{"compound": "wurtzite AlN", "space_group": "P63mc", "method": "r2SCAN meta-GGA", "formation energy [eV per atom]": -1.6, "observed": "formation enthalpy = -318 kJ/mol (hexagonal, 298.15 K)"}
{"compound": "InAlCl6", "space_group": "C2, monoclinic", "system": "+0.5% biaxial strain in the (001) plane", "method": "BEEF-vdW", "volume [Å³ per atom]": 27}
{"compound": "LaIr2B2N", "space_group": "I4/mmm, tetragonal", "system": "+0.8% uniaxial strain along [001]", "method": "HSE06 hybrid DFT", "remark": "without LO-TO splitting", "highest zone-center phonon [cm⁻¹]": 1071}
{"compound": "Ti3CoIr2Al6", "space_group": "Cmmm, orthorhombic", "system": "at 5 GPa", "method": "r2SCAN meta-GGA", "longest distance from Ir to its first shell of neighbours [Å]": 2.882, "change in volume [%]": -2.966}
{"compound": "Al4S4TeSe", "space_group": "Imm2, orthorhombic", "method": "DFT (PBEsol)", "volume [Å³ per atom]": 24}
{"compound": "perovskite KTaO3", "system": "+2.4% shear strain between [110] and [001]", "method": "r2SCAN meta-GGA", "lowest optical phonon at the zone centre (negative if imaginary) [cm⁻¹]": -51.56}
{"compound": "PtCu2Al2", "space_group": "P3m1", "method": "DFT (PBEsol)", "density of states within about 0.2 eV of the Fermi level [states/eV per atom]": 0.317, "shear modulus (Hill average) [GPa]": 57.17, "Young's modulus (Hill average) [GPa]": 150.9, "elastic constant C11 [GPa]": 217.7, "elastic constant C12 [GPa]": 111.7, "elastic constant C13 [GPa]": 77.45}
{"compound": "Si4C3Ge", "space_group": "I-42m, tetragonal", "method": "TM", "calculated band gap [eV]": 0.0}
{"compound": "Ti3Pt", "space_group": "Pm-3n, cubic", "system": "at 3 GPa", "method": "r2SCAN meta-GGA", "volume [Å³ per atom]": 16, "observed": "Ti3Pt (Pm-3n) at ambient pressure: volume = 15.91 Å³/atom (diffraction)"}
{"compound": "Zr2S2SeTe", "space_group": "P3m1, trigonal", "system": "on the lattice of Pt2S2SeTe", "method": "r2SCAN meta-GGA", "calculated band gap [eV]": 0.0}
{"compound": "LuPt2Al3", "space_group": "P6/mmm", "method": "r2SCAN meta-GGA", "phonon-limited resistivity at 300 K [μΩ cm]": 25}
{"compound": "Co2NiGe2", "space_group": "R3m", "method": "r2SCAN meta-GGA", "lattice constant a [Å]": 3.879, "lattice constant c [Å]": 13.54, "density [g/cm³]": 9.086, "mean distance to the nearest neighbour [Å]": 2.350, "shortest distance from Co to its first shell of neighbours [Å]": 2.321, "longest distance from Co to its first shell of neighbours [Å]": 3.039}
{"compound": "KTiF2Cl2", "space_group": "P4/mmm, tetragonal", "method": "MS-PBEl", "calculated band gap [eV]": 0.0}
{"compound": "wurtzite MgSe", "space_group": "P6_3mc, hexagonal", "method": "HSE06 hybrid DFT", "lowest optical phonon at the zone centre (negative if imaginary) [cm⁻¹]": 60.02}
{"compound": "VTe2", "space_group": "P-6m2", "system": "+1% biaxial strain in the (0001) plane", "method": "rVV10", "largest spin moment on one atom [μB]": 1.031, "energy relative to the unstrained cell [meV/atom]": 1.558, "mean in-plane stress, positive in tension [GPa]": 0.969}
{"compound": "Rh5Pb", "space_group": "R32, rhombohedral", "method": "DFT (PBEsol)", "remark": "without LO-TO splitting", "highest zone-center phonon [cm⁻¹]": 214}
{"compound": "kotulskite (PdTe)", "system": "+1% biaxial strain in the (0001) plane", "method": "r2SCAN meta-GGA", "volume [Å³ per atom]": 22, "observed": "unstrained PdTe (P63/mmc): volume = 21.17 Å³/atom (diffraction)"}
{"compound": "SrRh2P2", "space_group": "P3_221, trigonal", "method": "DFT (PBEsol)", "volume [Å³ per atom]": 18}
{"compound": "AgGaSe2", "space_group": "R-3m, rhombohedral", "system": "on the lattice of AgAlSe2", "method": "HSE06 hybrid DFT", "calculated band gap [eV]": 0.9, "observed": "unstrained AgGaSe2 (I-42d): band gap = 1.8 eV (powder, optical band gap)"}
{"compound": "TiIrGeSi", "space_group": "P4mm, tetragonal", "method": "PET-OMat-S (machine-learned potential)", "lowest optical phonon at the zone centre (negative if imaginary) [cm⁻¹]": 47.31}
{"compound": "bixbyite In2O3", "space_group": "Ia-3, cubic", "system": "+3% biaxial strain in the (111) plane", "method": "PET-MAD-S 1.6+D3(BJ) (machine-learned potential)", "volume [Å³ per atom]": 13, "observed": "unstrained In2O3 (Ia-3): volume = 12.94 Å³/atom (diffraction)"}
{"compound": "ScIrCo4", "space_group": "F-43m", "method": "r2SCAN meta-GGA", "volume [Å³ per atom]": 13}
{"compound": "Ca4BiTe2Br", "space_group": "I4/mmm", "system": "at 1 GPa", "method": "HSE06 hybrid DFT", "calculated smallest direct gap [eV]": 1.722}
{"compound": "Ti2PtNiCu2Al2", "space_group": "P-4m2", "method": "SCAN", "calculated band gap [eV]": 0.0}
{"compound": "RbScSe2", "space_group": "P-3m1, trigonal", "method": "r2SCAN meta-GGA", "hole mass (harmonic mean over directions) [m_e]": 0.418}
{"compound": "Li4Ba2Ca2Sb3As", "space_group": "Cm, monoclinic", "method": "MACE-MPA-0 (machine-learned potential)", "volume [Å³ per atom]": 27}
{"compound": "YTaAs", "space_group": "I4/mmm", "system": "+0.75% biaxial strain in the (001) plane", "method": "PET-OMAD-S (machine-learned potential)", "lowest optical phonon at the zone centre (negative if imaginary) [cm⁻¹]": 108.2}
{"compound": "Sr2CaSe3", "space_group": "P-3m1, trigonal", "method": "DFT (PBEsol)", "formation energy [eV per atom]": -2.1}
{"compound": "LaSiAl", "space_group": "P63/mmc", "system": "on the lattice of LaGaAl", "method": "optPBE-vdW", "calculated band gap [eV]": 0.0}
{"compound": "Mg2CuGaSe4", "space_group": "I-42m, tetragonal", "system": "+2.4% uniaxial strain along [110]", "method": "HSE06 hybrid DFT", "calculated band gap [eV]": 2.2}
{"compound": "Bi2Te2Se", "space_group": "C2/m", "method": "r2SCAN+D4", "volume [Å³ per atom]": 33}
{"compound": "InGa5As5Sb", "space_group": "P3m1, trigonal", "method": "PET-OMat-S (machine-learned potential)", "shear modulus (Hill average) [GPa]": 31.73, "Young's modulus (Hill average) [GPa]": 79.44, "elastic constant C11 [GPa]": 98.52, "elastic constant C12 [GPa]": 37.55, "elastic constant C13 [GPa]": 22.54, "elastic constant C33 [GPa]": 117.9}